formula, symmetry, functional, volume [Å³/atom], experiment
trigonal intermetallic PtCu2, P-3m1, PET-OMat-S (machine-learned potential), 13.3, -
Ag3La2GaO6, C2/m, DFT (PBEsol), 16.3, -
Ta2Ge, Pnma, PET-OMAD-S (machine-learned potential), 16.6, -
trigonal In2AlSi3C3N3, P31m, r2SCAN meta-GGA, 11.8, -
monoclinic Ag2CuAsS4, C2, PET-MAD-S 1.6 (machine-learned potential), 21.1, -
CuGaGe, F-43m, PET-MAD-S 1.6 (machine-learned potential), 16.3, -
orthorhombic intermetallic Ta2WMn, Pmma, r2SCAN meta-GGA, 15.6, -
Ta2RuRhGaAl, Amm2, r2SCAN+SOC, 15.1, -
tetragonal intermetallic Ti4CoAg3, P4/mmm, MACE-MPA-0 (machine-learned potential), 16.2, -
monoclinic tungsten aluminum oxide (WAlO4), P21/c, DFT (PBEsol), 10.1, WAlO4 (C2/m): volume 9.78 Å³/atom (diffraction)
tetragonal calcium lanthanum sulfide (CaLaS2), P4/mmm, r2SCAN meta-GGA, 24.5, -
orthorhombic intermetallic AgAuSn8, C222, r2SCAN meta-GGA, 25.6, -
orthorhombic intermetallic HfTiPt3, Cmcm, DFT (PBEsol), 16.3, -
tetragonal cesium rubidium osmium oxide (CsRbOsO4), I-4, r2SCAN meta-GGA, 26.9, -
trigonal Mg4Ra4Sb3PH4, P3m1, SOGGA, 24.6, -
orthorhombic SbPS4, C2221, SevenNet-l3i5+D3(BJ) (machine-learned potential), 24.5, "SbPS4 (P-1): volume 25.58 Å³/atom (293 K, diffraction)"
rhombohedral Ag3Rb2CsAsP, R3m, DFT (PBEsol), 29.0, -
Ru2ZnAl3, P4/mmm, PET-MAD-S 1.6 (machine-learned potential), 13.6, -
tetragonal barium oxide (BaO10), P4/mmm, r2SCAN+D3(BJ), 17.2, -
SrPd2Si2, I4/mmm, DFT (PBEsol), 18.1, -
TiBr2I, Ama2, DFT-LDA, 27.7, -
cubic intermetallic CsNa2Bi, Fm-3m, DFT (PBEsol), 33.5, -
monoclinic intermetallic V2CuGa, P21/m, r2SCAN+rVV10, 13.0, -
rhombohedral intermetallic Y2Hf2Ir3, R-3m, r2SCAN meta-GGA, 20.9, -